Simulation summary

## CuInBr4 in C2/m, under biaxial strain of -1.2% in the (100) plane
HSE06 results
remark: doubtful: the differences between the cells may be largely numerical noise or rounding
computed smallest direct gap: 1.061 eV

## Ca2Se3 in P-1
r2SCANh results
computed smallest direct gap: 1.758 eV

## InAlN2 in P-3m1
r2SCAN results
computed smallest direct gap: 1.891 eV
expt.: Al0.5In0.5N (alloy, wurtzite, P63mc): optical gap = 2.56 eV (film, sputtered on sapphire, degenerate n-type 10^20-10^21 cm-3, Burstein-Moss shifted)

## RaAs2O6 in P-31m
r2SCAN results
computed smallest direct gap: 4.288 eV

## LaVSe4 in I41/a
revPBE0 results
computed smallest direct gap: 1.922 eV

## AuGaOS in P21/c
MS2 results
computed smallest direct gap: 2.051 eV

## MgLi2SiS2Se2 in C2
PBEsol results
computed smallest direct gap: 2.837 eV

## Ba6SnO8 in Fm-3m
LDA (VWN) results
computed smallest direct gap: 1.413 eV

## Ag2GaAsSe4 in I-4
SCAN+rVV10 results
computed smallest direct gap: 1.263 eV

## Cs2CoSeSF in Cm, under uniaxial strain of +2% in the [11-20] direction, other dimensions fixed
r2SCAN results
computed smallest direct gap: 1.202 eV

## LaHfNO2 in Pmma, under 2.5 GPa
PBEsol results
computed smallest direct gap: 1.270 eV
expt.: LaHfNO2 (Pnma) at ambient pressure: band gap = 3.35 eV

## K4LiCuAsSb in Cm
HSE06 results
computed smallest direct gap: 1.853 eV

## SrCu2O4 in I41/a, [110], [001] shear strain component = +2.4%
HSE06 results
computed smallest direct gap: 2.243 eV

## C6H11NSe5 in P1
TPSSh results
computed smallest direct gap: 2.277 eV

## RbAlAsH in P63mc, on the lattice of RbAlPH
r2SCAN results
computed smallest direct gap: 2.804 eV

## Sn3TeSeS4, two-dimensional crystal
HSE06@PBE results
computed smallest direct gap: 1.925 eV

## MgSbTe2I in C2/m
GW (G0W0@r2SCAN) results
computed smallest direct gap: 2.091 eV

## C34H24Se2 in C2/c
HSE06+D3(BJ) results
computed smallest direct gap: 1.256 eV

## CuGa2PS2 in I-4m2, under uniaxial strain of +4.5% in the [001] direction, other dimensions fixed
sX-LDA results
computed smallest direct gap: 1.449 eV

## WMoSSe3 in P21/m, under 1 GPa
GW (G0W0@PBE) results
computed smallest direct gap: 1.592 eV

## C18H18Cl2N2O2 in P-1, -2% biaxial strain in the (010) plane
B3PW91 results
computed smallest direct gap: 4.339 eV

## LiCoC2O6 in R-3
PBEsol+SOC results
computed smallest direct gap: 1.373 eV

## InB3N2P2 in Pmm2, under biaxial strain of +3% in the (010) plane
optB88-vdW results
remark: doubtful: the gap is so narrow that the bands may be crossed or inverted
computed smallest direct gap: 0.428 eV

## 21R-SiC in R3m
LDA results
computed smallest direct gap: 2.975 eV
expt.: SiC (3C, F-43m): smallest direct gap = 6.0 eV (298 K)

## disodium cyanamide (Na2CN2) in C2/m, under biaxial strain of +1% in the (001) plane
SCAN0 results
remark: doubtful: the differences between the cells may be largely numerical noise or rounding
computed smallest direct gap: 5.352 eV

## Ba2HgAs2 in Cmc21
evGW@r2SCAN results
computed smallest direct gap: 0.498 eV

## Hf2SnS4Se2 in P3m1, +1.5% biaxial strain in the (0001) plane
HSE06+D3(BJ) results
computed smallest direct gap: 2.180 eV
median energy of the optical transitions: 5.688 eV

## CdSiCl6 in R-3
PBEsol results
computed smallest direct gap: 2.460 eV

## SnGeO3 in P-31m
HSE06 results
computed smallest direct gap: 2.458 eV
median energy of the optical transitions: 7.483 eV

## COS in R3m, at 3 GPa
HSE06+D3 results
computed smallest direct gap: 5.855 eV
hole mass (harmonic mean over directions): 2.684 m_e

## Hf2Sn3S6Se4 in P3m1, under 3 GPa
r2SCANh results
computed smallest direct gap: 1.977 eV

## Na3TaF8 in C2/c, -2% biaxial strain in the (100) plane
B1WC results
computed smallest direct gap: 6.873 eV